crystal & space group & system & theory & remark & result & measured \\
\hline
HfSTe & P2/m & - & r2SCAN+D3(BJ) & - & unit-cell parameter a 6.522 Å; unit cell dimension b 3.771 Å; cell parameter along the c axis 6.557 Å; crystallographic density D$_x$ 7.009 g/cm³; average nearest-neighbor distance ⟨d$_{NN}$⟩ 2.651 Å; conventional unit-cell parameter β 96.56 ° & - \\
InSbSe & Cm & two-dimensional crystal, N = 2 layers & mTASK & doubtful: the run may have ended in a false, metastable or unconverged electronic or spin state & conduction band minimum below the vacuum level 2.89 eV & - \\
(11$\bar{2}$0)-oriented Au$_2$Sn$_3$ surface & R$\bar{3}$c & 10.9 Å slab & AM05 & - & DOS near E$_F$ (about ±0.2 eV) 0.491 states/eV per atom & - \\
MoIr & P4/mmm & (110) surface, 7.7 Å film & r2SCAN+SOC & - & calculated energy gap 0.00 eV & bulk MoIr (Pmma): band gap = 0 eV (a metal, no gap) \\
Ga$_3$AlN$_3$P & Pm & Zn replacing Ga (ZnGa) (site 1 of 3), site fraction 1/12 & HSE & - & calculated largest spacing between adjacent energy levels near the Fermi level 0.407 eV; calculated electronic gap between occupied and empty levels 0.000 eV & - \\
LiSc$_2$RuO$_6$ & P2$_1$/c & neutral antisite Li on the Ru sublattice (LiRu), 40-atom supercell & r²SCAN & not the ground state & total magnetic moment per cell 5 μ_B; maximum atom-resolved spin moment 1.201 μ_B & - \\
SrCaNi4Sn2 & P-6m2 & neutral Ni vacancy (7-fold site), 32-atom cell, from the pure elements & GGA-PBEsol & - & E$_f$ 0.33 eV & - \\
(100)-oriented W$_8$Cr surface & I4/mmm & 9.4 Å slab & r²SCAN & - & surface energy 4.16 J m-2 & - \\
double perovskite Ba$_2$MoNiO$_6$ & Fm$\bar{3}$m & - & optPBE-vdW & not the ground state & maximum atom-resolved spin moment 1.579 μ_B & ordered moment = 2.04 μB (for Ni, neutron powder diffraction) \\
(110)-oriented MgTaNi$_2$ surface & P4/mmm & 4.3 Å slab & r²SCAN & - & work function 4.18 eV & - \\
CaYNi2As2 & P63/mmc & - & r²SCAN & - & unit-cell parameter a 4.012 Å; cell parameter along the c axis 16.13 Å & - \\
MgYAl & - & (10-10) film, about 9 Å thick, with Lu for the outermost Y & LDA & - & DOS near E$_F$ (about ±0.2 eV) 1.098 states/eV per atom & - \\